Mg₃Pb₄Se₇ [C2/m] by r²SCAN => ΔE_f -0.95 eV/atom
Rh₅Ge₂Si [Pbam], (100) surface, 10.7 Å thick film by r2SCAN+D3(BJ) => work function Φ 4.53 eV
Cu₂SnS₃ [Imm2] by r²SCAN => cell length a 3.876 Å, lattice parameter b 11.49 Å, lattice parameter c 5.385 Å, mass per unit volume 4.736 g cm⁻³, nearest-neighbor distance averaged over all atoms 2.318 Å, average distance between Sn and its 4 nearest neighbours 2.463 Å [measured: Cu2SnS3 (ZnS type, F-43m): density = 4.74 g/cm³ (directly measured, not X-ray)]
TiPd₄Al₃ [R3̄m], (112̄0) surface, 8.7 Å thick film by HSE => calculated energy gap 0.00 eV
MnFe2PdNi2 [P4/mmm], (110) surface, 3.7 Å film by r²SCAN => work function Φ 4.48 eV
Ba4Mg2RhCu [P-6m2], neutral Cu vacancy, 32-atom cell by r²SCAN => density of states within about 0.4 eV of the Fermi energy 0.855 states/eV per atom
CuCo₂Ge₂ [P2/c], Al_Co (11-fold site), 1 out of 12 by r2SCAN+rVV10 (remark: doubtful: it includes the strain energy of another functional's geometry) => substitutional energy 0.58 eV
PtTe [R3̄m], Ge_Pt, 1 out of 14 by r2SCAN+rVV10 => substitutional energy 1.18 eV
CaV₂O₅ [Pmmn], Mn_V, 1 out of 8 by r²SCAN => total magnetic moment per cell 2 μ_B, largest atomic spin magnetic moment 2.417 μ_B
SnPt₃S₄Se₄ [P3m1], Sn_Pt× (site 2 of 3), periodic cell with 36 atoms by r2SCAN+D3(BJ) => average outward relaxation of the first-neighbor shell around the defect 0.157 Å, maximum host-atom displacement Δr_max 0.165 Å
L12 ScIr3 [Pm-3m] by GGA-PBEsol => density of states within about 0.4 eV of the Fermi energy 0.910 states/eV per atom
MnFeIr₄Ga₈ [C2/m] by HISS => calculated energy gap 0.00 eV
BaSi₂ [Cmmm] by GGA-PBEsol => cell length a 4.118 Å, lattice parameter b 7.113 Å, lattice parameter c 5.001 Å, mass per unit volume 4.387 g cm⁻³, nearest-neighbor distance averaged over all atoms 2.731 Å, average distance between Si and its 3 nearest neighbours 2.374 Å [measured: BaSi2 (orthorhombic BaSi2 type, Pnma): density = 3.54 g/cm³]
NaAgC₂N₂ [R3̄m], Hg_Ag, 1 out of 4 by HSE => calculated HOMO-LUMO gap 0.000 eV
Sr2MnO3F [P4/nmm] by optB88-vdW (remark: not the ground state; doubtful: it includes the strain energy of another functional's geometry) => ΔE_f -3.08 eV/atom
Pb₄Sn₄Se₃Te₅ [Cm], Se_Te× (site 1 of 4), periodic cell with 32 atoms by GAM => calculated widest gap in the density of states around E_F 0.453 eV, calculated HOMO-LUMO gap 0.453 eV
SrLaAgS₂Te [Cmcm] by PET-OMat-S (machine-learned potential) (remark: doubtful: the cell is unstable against strain in DFT) => G_H 14.57 GPa, E_VRH 38.02 GPa, ν_H 0.305
Sc₂NS [P6₃/mmc], (112̄0) surface, 6.6 Å thick film by HSE => density of states within about 0.2 eV of the Fermi energy 0.401 states/eV per atom
Sc₃Zr₃MnSb₂ [P6̄2m] by r²SCAN => ΔE_f -0.58 eV/atom
RhPt [P4/nmm] by GGA-PBEsol => density of states within about 0.2 eV of the Fermi energy 1.535 states/eV per atom, average Fermi velocity 3.638 10⁵ m/s
1T-HfS₂ [P3̄m1], two-dimensional structure, 2 layers thick by rev-vdW-DF2 => ionization energy 6.49 eV
Ru₂Ge [Pnma] by PET-OMat-S (machine-learned potential) => bulk modulus K 226 GPa
Cd₃Zn₅S₄Se₄ [P3m1], P_Se (site 1 of 4), 1 out of 12 by r²SCAN => cell length a 3.998 Å, lattice parameter c 26.71 Å, ⟨d_NN⟩ (dopant site, 4-fold coordination) 2.320 Å, lattice volume change on a per-atom basis -0.583 %
PtAu₃ [R3̄m], (112̄0) surface, 5.7 Å thick film by GGA-PBEsol => density of states within about 0.2 eV of the Fermi energy 0.507 states/eV per atom
Ga₃Al₃PAs₅ [P1], Vac_As× (site 1 of 5), periodic cell with 24 atoms by MS2 => calculated HOMO-LUMO gap 0.000 eV
BeCdSi₂As₄ [I4̄], Al_Cd, 1 out of 4 by PET-OMAD-S (machine-learned potential) => substitutional energy -0.48 eV
MgWRh2 [P4/mmm] by GGA-PBEsol => density of states within about 0.2 eV of the Fermi energy 0.607 states/eV per atom, average Fermi velocity 5.587 10⁵ m/s, G_H 100.5 GPa, E_VRH 254.1 GPa, elastic constant C11 370.3 GPa, elastic constant C12 85.77 GPa
Ir₇Pt [Fm3̄m], Ir_Pt×, Ir-rich case, periodic cell with 32 atoms by r2SCAN+SOC => E_f -0.16 eV
Ag2Cu2Al3 [R3m], neutral Al vacancy (next to 6 Al and 6 Cu), 28-atom cell by r²SCAN => average outward relaxation of the first-neighbor shell around the defect -0.014 Å, maximum host-atom displacement Δr_max 0.077 Å
Ca₄IrO₆ [R3̄c] by r²SCAN => cell length a 9.345 Å, lattice parameter c 11.19 Å [measured: a = 9.303, c = 11.086 Å (rhombohedral K4CdCl6-type, single crystal, hexagonal setting, single-crystal X-ray diffraction)]
W2MoSe4Te2 [Cm] by rev-vdW-DF2 (remark: doubtful) => effective mass of electrons 0.57 m_0
PtAgBi₂ [P3̄m1], (101̄0) surface, 7.7 Å thick film by BLYP => density of states within about 0.2 eV of the Fermi energy 0.452 states/eV per atom